First-principles data

At the HSE level, triclinic La7Ti8Sb8O45(TeO3) (P1, No. 1) shows a ΔH_f of -2.56 eV/atom.
According to the study of a defect (r²SCAN, against HSE06's band edges), P on S's site in Nd3MgAlS7 (P63) has a defect formation energy E_f (E_F at midgap, most favorable chemical potentials) of 1.19 eV.
At the r²SCAN level, B2 RuAl shows a shear modulus of elasticity of 117 GPa and a modulus of elasticity of 299 GPa. When it is measured, the shear modulus is 106 GPa (polycrystal, experimental column of Table 8) and the Young's modulus is 271 GPa (polycrystal, experimental column of Table 8).
According to r²SCAN, tetragonal Be4GeN4 (P42/nmc, No. 137) has a magnetic moment per atom of 0.00 μB/atom.
At the a learned potential, on slabs that it relaxed and DFT didn't level, hexagonal TlMo3Te3 (P63/m, No. 176) shows a weighted surface energy ⟨γ⟩ from the Wulff construction (slabs optimised with an ML potential, not with DFT) of 0.38 J/m2, a fractional contribution of the dominant facet family to the Wulff surface area, using MLFF-relaxed rather than DFT-relaxed slabs of 83 %, a Wulff shape flatness (MLIP-relaxed slabs, no DFT relaxation) of 1, an elongation of the Wulff construction from slabs optimized with a machine learning interatomic potential but not with DFT of 3.86 and a Wulff shape sphericity (MLIP-relaxed slabs, no DFT relaxation) of 0.76.
According to r²SCAN, tetragonal FeNiB (P4/mbm, No. 127) has a ΔH_f of -0.20 eV/atom.
At the revTPSS level, tetragonal Mn5GeB2 (I4/mcm, No. 140) shows an atomic volume of 10.1 Å³ per atom.
At the GGA-PBEsol level, tetragonal Sc3AsSe (P4/nmm, No. 129) shows a ΔH_f of -1.29 eV/atom.
At the r²SCAN level, Cd7(BO3)4 (P21/c) shows a shear modulus of elasticity of 35 GPa and a modulus of elasticity of 94 GPa.
According to RPBE, tetragonal TaNi4Be (116) (I4/mmm, No. 139) has a RPBE-calculated hydrogen adsorption energy ΔE_H* of -0.53 eV, a RPBE-calculated nitrogen adsorption energy ΔE_N* of -0.60 eV and a RPBE adsorption energy difference E_ads(H) − E_ads(N) of 0.07 eV.
At the r²SCAN, with HSE06's ε∞ level, triclinic Sr4La2Bi2Mg3NiTa4O24 (P-1, No. 2) shows a static dielectric constant κ of 37.0.
According to RPBE, Bi3S4 (R-3m) (remark: on (0001)) has a RPBE potential of zero charge U_PZC of -0.27 V and a C_dl (RPBE) of 12.4 μF/cm².